Simulation summary

- CaAuPtGe2 (space group I-4m2): DFT-HSE06 computed band gap Eg 0.00 eV
- Ir1 Zn2 (space group P-62m): SG4 computed band gap Eg 0.00 eV [observed: Ir1 Zn2 (phase not stated): band gap = 0 eV (a metal, no gap)]
- As1 Au1 O4 (space group C2/c), at the lattice parameters of AuPO4: DFT-HSE06 computed band gap Eg 3.74 eV
- Al2 Ga1 P3 (space group P31m): DD-r2SCANH computed band gap Eg 2.63 eV
- H2 K1 N1 (space group P21/m): AM05 computed band gap Eg 2.20 eV
- Cu1 O3 Si1 (space group Pmma), -0.5% biaxial strain parallel to (001): HSE06+D3(BJ) (remark: not the ground state) computed band gap Eg 3.82 eV [observed: unstrained Cu1 O3 Si1 (dehydrated dioptase, R-3): band gap = 3.52 eV (powder, 300 K, UV-VIS reflectance)]
- B1 Mg3 N3 (space group P63/mmc), +0.8% biaxial strain parallel to (10-10): DFT-r2SCAN computed band gap Eg 1.83 eV
- CdSe (space group Fm-3m): DFT-HSE06 computed band gap Eg 0.35 eV [observed: CdSe (P63mc): band gap = 1.7 eV (bulk)]
- 27R-SiC (space group R3m), uniaxially strained by +2% along [0001]: DD-r2SCANH computed band gap Eg 3.19 eV [observed: unstrained SiC (6H, P63mc): band gap = 3.0 eV (UV-Vis-NIR transmission)]
- Cd1 Fe1 Rh1 Sc1 (space group I-4m2): PBEsol+DMFT computed band gap Eg 0.00 eV
- MgIr4Zn2Ga (space group P4/mmm): DFT-HSE06 computed band gap Eg 0.00 eV
- Be1 Te1 (space group P42/mnm), 1 GPa: vdW-DF2 computed band gap Eg 2.29 eV [observed: Be1 Te1 (zinc blende, F-43m) at ambient pressure: band gap = 2.8 eV (300 K, indirect, optical reflection)]
- Ba2 Bi1 La1 O6 (space group C2/m): DFT-HSE06 computed band gap Eg 3.50 eV [observed: optical gap = 1.77 eV (monoclinic double perovskite, powder, diffuse reflectance)]
- Zr2Mo (space group C2/m): TASK computed band gap Eg 0.00 eV
- Ag1 Sc1 Se3 Sr1 (space group Cmcm): DFT-HSE06 computed band gap Eg 1.82 eV
- Al1 Au2 Cu1 (space group Cmmm): r2SCAN-L computed band gap Eg 0.00 eV
- Al3 Ga1 In4 P8 (space group P-4m2): DFT-PBEsol computed band gap Eg 1.43 eV
- C2 Nb1 W2 (space group R-3m): OFR2 computed band gap Eg 0.00 eV
- Al1 As1 Ga2 Sb2 (space group Imm2): DFT-HSE06 computed band gap Eg 1.28 eV
- ordered Al0.5Ga0.5Te (space group Cm): r2SCAN+rVV10 computed band gap Eg 1.62 eV
- Mn3 Si1 Ta2 (space group R-3m): OFR2 computed band gap Eg 0.00 eV
- Al1 Ga2 P2 Sb1 (space group I-4m2): r2SCAN0 computed band gap Eg 2.08 eV
- Ag1 Cs1 Mg1 Te2 (space group I-4m2), uniaxially strained by +3% along [100]: DFT-HSE06 computed band gap Eg 2.37 eV
- C1 Hf1 Mo3 N3 (space group P4mm), at the lattice parameters of Ti3HfCN3: DFT-HSE06 computed band gap Eg 0.00 eV